r2SCAN+U gives Mg2NiO3 in C2/m a magnetization M of 0.0 Bohr magnetons per atom.
r2SCAN+U predicts that NbO8V3 in Cm has a magnetization M of 0.0 Bohr magnetons per atom.
r2SCAN+rVV10 predicts that NRhSr6 in C2/m has a magnetization M of 0.0 Bohr magnetons per atom.
r2SCAN+rVV10 predicts that chromium silicon telluride in R-3 has a magnetization M of 0.6 Bohr magnetons per atom. When it is measured, the saturation moment per atom is 0.6 μB (layered van der Waals honeycomb, single crystal, 2 K, isothermal magnetization).